Computed values

[HSE06] MgHgBeSe3 (Imm2): calculated band gap = 1.90 eV
[WC] CdSnO3 (P21/m), -2.25% uniaxial strain along [010]: calculated band gap = 0.87 eV [measured: unstrained CdSnO3 (Pnma): optical gap 3.0 eV (at an unstated temperature)]
[HISS+SOC] Ag3Sb (Pmmn), under biaxial strain of +2.25% in the (010) plane, other dimensions fixed: calculated band gap = 0.00 eV [measured: unstrained Ag3Sb (phase not stated): band gap 0 eV (metallic, no gap)]
[HISS+SOC] L12 InPt3 (Pm-3m): calculated band gap = 0.00 eV [measured: band gap 0 eV (Cu3Au type, a metal, no gap)]
[PBEsol] InHf4MgN2 (P-6m2), constrained to the MgTi4InN2 lattice: calculated band gap = 0.00 eV
[DD-r2SCANH] TaScO4 (I-4m2): calculated band gap = 5.17 eV
[LDA] Mg5ZnO6 (P-6m2), at 8 GPa: calculated band gap = 2.98 eV
[TASK] Zn3PbSSe3 (Cm): calculated band gap = 2.07 eV
[HSE06] Ba2GeO4 (Ama2): calculated band gap = 5.28 eV
[HSE06] cubic MgO2, biaxial ε∥ = -0.5%, (001) plane: calculated band gap = 6.37 eV [measured: MgO2 (Pa-3): optical gap 4.41 eV (nanostructure, UV-Vis absorption)]
[HSE06] SnAgNi2 (P63/mmc): calculated band gap = 0.00 eV
[optB88-vdW] VScO2Br2 (Pmm2): calculated band gap = 0.00 eV
[HSE06+D3] Sn3ZnO4 (Amm2), -3% biaxial strain in the (001) plane, other dimensions held: calculated band gap = 0.94 eV
[r2SCAN+SOC] HfTiAu2 (P4mm), at 2.5 GPa: calculated band gap = 0.00 eV
[optB86b-vdW] IrBaSiO6 (P312), uniaxial [11-20] strain of -2%: calculated band gap = 0.00 eV
[LMBJ] Ag2MgSiTe4 (I-42m): calculated band gap = 1.21 eV
[mBEEF] ZnMgGeS4 (I-4): calculated band gap = 3.09 eV
[HISS+SOC] HgAu2SiS2Se2 (Fmm2): calculated band gap = 0.84 eV
[r2SCAN50] ordered In0.6Al0.4As (R3m): calculated band gap = 3.41 eV
[HSE06] B3 MgSe, biaxial ε∥ = +1%, (110) plane: calculated band gap = 3.52 eV [measured: unstrained MgSe (zinc blende, F-43m): band gap 4.05 eV (300 K)]
[DD-r2SCANH] wurtzite ZnO (P63mc), [1-100]–[11-20] shear strain: +1.5%: calculated band gap = 3.25 eV [measured: unstrained ZnO (P63mc): band gap 3.2 eV (bulk)]
[HSEsol] CoFeB (Ima2): calculated band gap = 0.00 eV
[LDA] In4As2NP (Cm), uniaxial [001] strain of +3%: calculated band gap = 0.00 eV
[CAM-B3LYP] GePb2Te3 (P-3m1): calculated band gap = 3.32 eV